compound  space group  case  method  remark  result  experiment
IrPtAl3  P3m1  (11-20) surface, 6.3 Å film  MACE-MPA-0 (machine-learned potential)  -  surface energy 1.4 J/m²  -
IrCuAl4  R-3m  (11-20) surface, 6.2 Å film  r2SCAN  doubtful: it includes the strain energy of another functional's geometry  surface energy 1.5 J/m²  -
Pb2ZrTiO6  P4mm, no. 99  neutral missing oxygen atom (next to 1 Ti), 30 atoms/cell  PBE  -  computed widest gap near the Fermi level 1.345 eV; computed gap between filled and empty levels 0.720 eV  -
GeSi3  R3m, no. 160  -  GLLB-SC  -  computed band gap 0.9 eV  -
LaRu2Al2B  P4/mmm, no. 123  substitutional carbon on the boron site, with 12.5% carbon  r2SCAN  -  density of states within about 0.4 eV of the Fermi level 0.366 states/eV per atom  -
Sc2TiSiO7  Cm, no. 8  -  RPBE  -  mean electron effective mass 3.14 electron masses  -
W3Mo2  Fmmm  (010) surface, 8.9 Å film  PBEsol  -  work function 4.9 eV  -
AlBN2  Cm, no. 8  (010) facet, 6.7 Å slab  LDA  doubtful: it includes the strain energy of another functional's geometry  surface energy 2.4 J/m²  -
HfTiS4  Pc, no. 7  -  PBE  doubtful  mean electronic relative permittivity 15.49; long-wavelength refractive index (mean over directions) 3.936  -
HfZrO4  P2_1/m, no. 11  (010) facet, 7.2 Å slab  HSE06@PBE  -  ionization potential 7.2 eV  -
B2 NiAl  Pm-3m  Li substituting for Al, 1 in 16  PBE  -  lattice constant a 2.890 Å; mean distance from the doped site to its 8 nearest neighbours 2.532 Å; change in volume per atom -0.315 %  -
Cd5S4Se  R3m, no. 160  (11-20) facet, 8.5 Å slab  r2SCAN  -  ionization potential 6.2 eV  -
GeSiO4  Pc, no. 7  (010) facet, 5.1 Å slab  PBE0@PBE  -  computed smallest direct gap 6.941 eV  -
SnS  Pnma, no. 62  (010) facet, 10.0 Å slab  LDA  doubtful: it includes the strain energy of another functional's geometry  surface energy 0.6 J/m²  -
Ga3P2As  P3m1, no. 156  (11-20) facet, 5.8 Å slab  PBEsol  -  mean distance to the nearest neighbour 2.355 Å; distance between the film's outermost nuclei 4.530 Å; shortest distance between two atoms 2.319 Å  -
Na2Se  I4/mmm, no. 139  -  PBE  -  bulk modulus 24 GPa  -
GaAlP2  R3m  (11-20) surface, 7.8 Å film  PBEsol  -  ionization potential 5.6 eV  -
3R-WS2  R3m  -  r2SCAN+D3(BJ)  -  volume 18 Å³ per atom  volume 17.74 Å³/atom (diffraction)
Ca3S2Se  P-6m2  (11-20) surface, 6.0 Å film  HSE06@PBE  -  electron affinity 2.3 eV  -
HfWC  -  (11-20) film, about 8 Å thick, with V for the outermost Hf  LDA  doubtful  work function 4.1 eV  -
NbSeTe  P-3m1  -  r2SCAN  -  density of states within about 0.2 eV of the Fermi level 0.938 states/eV per atom  -
Co2NiRhAg4Cu8  P4mm, no. 99  -  r2SCAN  doubtful: it includes the strain energy of another functional's geometry  formation energy 0.2 eV per atom  -
InGaAlN3  Cm, no. 8  substitutional cadmium on the indium site (site 2 of 2), on 1 of 6 sublattice sites  PBE  doubtful  net spin moment of the cell 0.930 μB  -
CoAg  R-3m, no. 166  (11-20) facet, 6.7 Å slab  PBEsol  -  density of states within about 0.2 eV of the Fermi level 1.051 states/eV per atom; spin polarisation near the Fermi level -70.74 %; largest spin moment on one atom 1.838 μB  -